First-principles data

Sc10Sn3Sb3 in P31m
functional: HISS
density of states within about 0.4 eV of the Fermi level: 0.510 states/eV per atom

HfMnIr2 in Pmmm, orthorhombic
functional: r²SCAN
lattice constant a: 3.552 Å
lattice constant b: 4.190 Å
lattice constant c: 4.193 Å

HfCoSi(100) surface in I4/mmm, tetragonal, film 3.7 angstroms in thickness
functional: HSE
density of states within about 0.2 eV of the Fermi level: 0.650 states/eV per atom

ZrW2O8 in P-3m1, trigonal, 2D slab, 1 monolayer
functional: r²SCAN+D3(BJ)
electron affinity: 5.20 eV

xieite (FeCr2O4), neutral Cr(Fe) center, calculated in a cell of 42 atoms
functional: HSEsol
remark: doubtful
calculated widest gap near the Fermi level: 2.474 eV
experiment: undoped FeCr2O4 (Fddd): band gap = 2.5 eV (single crystal, 10 K, optical conductivity onset from reflectivity)

Cd2Zn6S5Te3 in P3m1, trigonal
functional: HSE12s
calculated widest gap near the Fermi level: 0.637 eV
calculated gap between filled and empty levels: 0.637 eV

Pb2SnS2Se in P1, triclinic, Cl(Se) center (next to 3 Pb and 3 Sn), 1-in-6 replacement
functional: HSE
calculated widest gap near the Fermi level: 0.382 eV
calculated gap between filled and empty levels: 0.000 eV

BaMg2As2(100) surface in I4/mmm, tetragonal, film 12.9 angstroms in thickness
functional: DFT-LDA
electron affinity: 3.65 eV